DFT results

Zr6NiTe2 (P-62m) (-2.4% biaxial strain in the (10-10) plane) was studied in DFT-LDA, where its calculated bandgap energy equals 0.00 eV.
Measurements on unstrained InGaO3 (β-Ga2O3 type, C2/m) find a band gap of 3.3 eV (approximate). Within r2SCAN meta-GGA, InGaO3 (Cm) (-1.2% uniaxial strain along [010]) is found to have a calculated direct band gap of 1.779 eV.
Within GGA-PBE, Zn$_{2}$MgO$_{3}$ (#36) (uniaxial strain ∥ [010]: +1.6%) is found to have an average volume per atom of 12.4 Å³/atom.
Within GGA-PBEsol, SrBiCuSe3 (Cmcm) is found to have a calculated direct band gap of 1.129 eV.
InPd$_{2}$Sb (#51) (-1% biaxial strain parallel to (010)) was studied in GGA-PBEsol, where its DOS near E$_{F}$ (about ±0.2 eV) equals 0.436 states/eV per atom.
MgCdZn2Te4 (Cm) was studied in r2SCAN meta-GGA, where its lattice parameter a equals 14.77 Å, its b equals 4.443 Å, its c equals 7.767 Å, its mass density equals 5.142 g/cm³, its ⟨d$_{NN}$⟩ equals 2.693 Å and its conventional-cell β equals 99.76 degrees.
CuPt (#221) (at a pressure of 12 GPa) was studied in GGA-PBE, where its DOS near E$_{F}$ (about ±0.2 eV) equals 1.028 states/eV per atom and its mean magnitude of the group velocity on the Fermi surface equals 3.157 10⁵ m/s.
LiCaP (P-62m) was studied in PET-OMAD-S+D3(BJ) (machine-learned potential), where its K$_{0}$ equals 57 GPa.
Within GGA-PBEsol, NbHfSrBaO$_{6}$ (#119) is found to have a calculated bandgap energy of 0.00 eV.
Within PBE+U, NaLi3V2F12 (P1) is found to have a net spin moment of 0.11 μ_B/atom.
SnCuO$_{3}$ (#155) was studied in HSE06+D3(BJ), where its net spin moment equals 0.20 μ_B/atom.
IrO$_{2}$ (#136) was studied in DFT-LDA, where its DOS near E$_{F}$ (about ±0.2 eV) equals 0.449 states/eV per atom.
Within r2SCAN meta-GGA, Mo$_{2}$Nb$_{2}$Hf$_{2}$C$_{5}$ (#8) (+0.8% biaxial strain parallel to (001)) is found to have an average volume per atom of 12.4 Å³/atom.
Within revPBE, InAl2Sb3 (Cm) (Cm order with 44% unlike pairs) (remark: doubtful: it includes the strain energy of another functional's geometry) is found to have a configurational energy relative to the ordered Cm structure containing 50% unlike pairs of 4.871 meV atom⁻¹.
As measured, Ru (P63/mmc) has a longitudinal speed of sound of 6.78 km/s (single crystal, 295 K) and a Debye temperature of 600 K (0 K). As measured, Ru (hcp, P63/mmc) has a Poisson's ratio of 0.25 and a transverse speed of sound of 3740 m/s. Ru (Fm-3m) was studied in DFT-LDA, where its elastic constant C$_{44}$ equals 286.1 GPa, its isotropic Poisson ratio (VRH) equals 0.250, its longitudinal sound speed in the polycrystalline material equals 7.140 km/s, its S-wave velocity of the polycrystalline material equals 4.122 km/s and its elastic Debye temperature θ$_{D}$ equals 577.3 K.
ZrHfSr$_{2}$O$_{6}$ (#225) was studied in WC, where its electron effective mass equals 0.47 m_0.
Experiment gives Rh (Fm-3m) a density of 12.45 g/cm³ (fcc) and a = 3.8 Å (fcc, 298 K). Within DFT-LDA, Rh is found to have a mass density of 12.89 g/cm³, a ⟨d$_{NN}$⟩ of 2.657 Å, a lattice parameter a of 3.757 Å and an average nearest-neighbor distance at the 12-coordinate Rh site of 2.657 Å.
Within optB88-vdW, β-Si$_{3}$N$_{4}$ is found to have a hole effective mass (harmonic mean over directions) of 1.013 m_0.
Ga3LuO6 (R3) was studied in WC (remark: doubtful: it includes the strain energy of another functional's geometry), where its formation energy equals -2.32 eV/atom.
Within PET-MAD-S 1.6 (machine-learned potential), Al$_{8}$Cu$_{4}$La (#139) is found to have an elastic constant C$_{44}$ of 53.24 GPa, an isotropic Poisson ratio (VRH) of 0.231, a longitudinal sound speed in the polycrystalline material of 5.664 km/s, a S-wave velocity of the polycrystalline material of 3.351 km/s and an elastic Debye temperature θ$_{D}$ of 443.6 K.
Sn$_{2}$PbCaO$_{6}$ (#123) was studied in DFT-LDA (remark: doubtful: it includes the strain energy of another functional's geometry), where its formation energy equals -2.04 eV/atom.
Ti$_{2}$SrCaO$_{6}$ (#123) was studied in GGA-PBEsol, where its calculated bandgap energy equals 1.83 eV.
Within GGA-PBEsol, ZrHfGe$_{2}$O$_{8}$ (#3) (-0.5% biaxial strain parallel to (100)) is found to have an average volume per atom of 12.1 Å³/atom.
Within GGA-PBE, Ti$_{4}$CaS$_{8}$ (#166) is found to have an average volume per atom of 21.3 Å³/atom.
Within GGA-PBEsol, A15 IrNb$_{3}$ (+1.2% biaxial strain parallel to (001)) (remark: doubtful: the k-mesh, or the interpolation on it, may be too coarse) is found to have a DOS near E$_{F}$ (about ±0.2 eV) of 0.661 states/eV per atom.
Ge$_{5}$C$_{3}$ (#38) (at a pressure of 5 GPa) was studied in GGA-PBE, where its average volume per atom equals 14.6 Å³/atom.
Within GGA-PBE, TaBiCd$_{2}$O$_{6}$ (#148) (-2% biaxial strain parallel to (0001)) is found to have a lattice parameter a of 5.704 Å, a c of 14.84 Å, a mass density of 8.468 g/cm³, a ⟨d$_{NN}$⟩ of 2.078 Å, a d$_{min}$(Bi–first shell) of 2.356 Å and a maximum distance from Bi to its first-shell neighbors of 2.356 Å.
Within GGA-PBEsol, BiAgLi$_{2}$ (#225) is found to have a mass density of 7.568 g/cm³, a ⟨d$_{NN}$⟩ of 2.867 Å, a lattice parameter a of 6.621 Å and an average nearest-neighbor distance at the 8-coordinate Bi site of 2.867 Å.
Within MACE-MPA-0 (machine-learned potential), IrTiO$_{4}$ (#65) (uniaxial strain ∥ [001]: +1.5%) is found to have a strain energy of 1.847 meV atom⁻¹ and a longitudinal stress in uniaxial tension (+) or compression (−) of 3.603 GPa.
Within PET-OMat-S (machine-learned potential), Ni$_{5}$PtFeMn (#25) is found to have a lowest zone-center optical phonon frequency (negative if imaginary) of 119.5 1/cm.
Within r2SCAN meta-GGA, NbNiCu2 (F-43m) is found to have a DOS near E$_{F}$ (about ±0.2 eV) of 0.876 states/eV per atom and a mean magnitude of the group velocity on the Fermi surface of 2.670 10⁵ m/s.
Pt$_{4}$GeSi$_{3}$ (#160) was studied in MACE-MPA-0 (machine-learned potential), where its lowest zone-center optical phonon frequency (negative if imaginary) equals -66.62 1/cm.